At the MS0 level, C2H6Hg2O6S2 [#15] (at a pressure of 6 GPa) shows a mean electron mass of 0.69 electron masses.
According to r2SCAN+D3(BJ), C5H4N2O2 [#11] has a calculated smallest direct gap of 3.124 eV.
According to r²SCAN, Al6Ni5Ru [#65] has an energy of formation of -0.69 eV per atom.
According to WC, MnNbZn6 [P4/mmm] has a density of states within about 0.2 eV of the Fermi level of 0.406 states/eV per atom, a spin polarisation near the Fermi level of -25.31 % and a largest spin moment on one atom of 2.741 μB.
According to HSE06, tetragonal IrTi ([001] axis strained uniaxially by -0.8%) (remark: doubtful) has an energy relative to the unstrained cell of 0.737 meV/atom.
According to r2SCAN+D3(BJ), HfSnSe2Te2 [P3m1] (on the lattice of HfTiSe2Te2) has a density of states within about 0.4 eV of the Fermi level of 0.270 states/eV per atom.
At the r²SCAN level, AuC2KN2 [#166] (remark: doubtful: two programs disagree under PBEsol) shows a volume of 22.5 Å³ per atom. Experimentally, AuC2KN2 (R-3) has a volume of 22.41 Å³/atom (diffraction).
According to PET-OMat-S (machine-learned potential), ordered AlP0.625As0.375 [#38] has a lowest optical phonon at the zone centre (negative if imaginary) of 77.28 cm⁻¹.
According to r²SCAN, Ge3Sn2S2Te3 [R3m] (remark: doubtful: the gap is so narrow that the bands may be inverted) has a mean electron mass of 0.24 electron masses.
According to HSE06, HfMgN2 [#156] (-1.5% biaxial strain in (11-20), no Poisson relaxation) has a calculated band gap of 3.48 eV.
At the LAK level, TaNi6Cd [P4/mmm] (-3% biaxial strain in the (001) plane) shows a density of states within about 0.2 eV of the Fermi level of 0.839 states/eV per atom, an energy relative to the unstrained cell of 14.92 meV/atom and a mean in-plane stress, positive in tension of -6.803 GPa.
According to PBEsol, HfZnBi [I4/mmm] has an energy of formation of -0.19 eV per atom.
According to r2SCAN+rVV10, Cd2Pb3S5 [#139] ((100) in-plane biaxial strain of -1.5%) has a volume of 23.5 Å³ per atom.
According to MACE-MPA-0 (machine-learned potential), AgAl2Cu4Ni5 [#8] has a bulk modulus of 151 GPa.
According to M06-SX, AuK3Sn4 [#59] (at a pressure of 2 GPa) has a calculated band gap of 0.87 eV.
At the PBEsol level, Co5Ag3 [Pmm2] shows a density of states within about 0.2 eV of the Fermi level of 1.077 states/eV per atom, a spin polarisation near the Fermi level of -70.37 % and a largest spin moment on one atom of 1.729 μB.
According to PBE, Ni2Sc3Si3 [#63] has a net moment of 0.00 μB per atom.
At the rev-vdW-DF2 level, Cl2Ga [#8] (remark: doubtful: it relaxed to a cell whose proportions differ from the given one's by over 8%) shows a mean electron mass of 1.76 electron masses.
At the MACE-MPA-0 (machine-learned potential) level, Cu4Ga2ScTi [#123] shows an elastic constant C44 of 39.60 GPa, a Poisson's ratio (Hill average) of 0.376, a longitudinal speed of sound in a polycrystal of 4.473 km/s, a transverse speed of sound in a polycrystal of 1.995 km/s and an elastic Debye temperature of 274.5 K.
According to r²SCAN, B4RuU [#65] has a volume of 10.0 Å³ per atom.
According to HSE06+D3(BJ), TeSe2 [P21] has a calculated smallest direct gap of 1.714 eV.
At the r2SCAN+D3(BJ)-ATM level, B2La2N2PdRh [#5] shows a density of states within about 0.4 eV of the Fermi level of 0.289 states/eV per atom and an energy relative to the P-4m2 order of -6.519 meV/atom.
According to LDA, La2MnNi3Sn4 [#115] (remark: not the ground state; doubtful: it includes the strain energy of another functional's geometry) has an energy of formation of -0.46 eV per atom.
According to MACE-MPA-0 (machine-learned potential), Ag2CdGeSeTe3 [#8] has a lowest optical phonon at the zone centre (negative if imaginary) of 31.64 cm⁻¹.